Calculated properties

Calculations on GaCuKF$_{6}$ (P$\bar{4}$2$_{1}$m, tetragonal) with r2SCAN+rVV10 yield a volume of 13.4 Å³ per atom. Experimentally, GaCuKF6 (P21/c) has a volume of 13.52 Å³/atom (diffraction).

With PBEsol, on the structure from r2SCAN+rVV10, of the electrons alone, at long wavelengths, we obtain for HgPtC$_{2}$N$_{2}$ (Pmn2$_{1}$, orthorhombic) a refractive index in PBEsol of 2.777 and a birefringence in PBEsol of 0.914.

Calculations on K$_{3}$CsO$_{2}$ (P$\bar{3}$m1, trigonal) with HSE06 yield a calculated band gap of 1.73 eV.

With r2SCAN, we obtain for BaBOF$_{3}$ (P4$_{1}$2$_{1}$2, tetragonal) an energy of formation of -3.56 eV per atom.

With PBE, we obtain for MnLaO$_{4}$ (I4$_{1}$/a, tetragonal) a net moment of 0.00 μB per atom.

With r2SCAN+rVV10, we obtain for ZrFeCl$_{6}$ (P$\bar{3}$1c, trigonal) a volume of 24.5 Å³ per atom. As measured, ZrFeCl6 (P-31c) has a volume of 25.20 Å³/atom (diffraction).

With r2SCAN, we obtain for Hf$_{2}$LaCsS$_{6}$ (C2/m, monoclinic) a calculated least direct gap of 2.64 eV.

Calculations on B20 RuGe with HSE06 yield a calculated least direct gap of 0.70 eV. As measured, it has a band gap of 0.15 eV (B20 cubic, ceramic, electrical resistivity).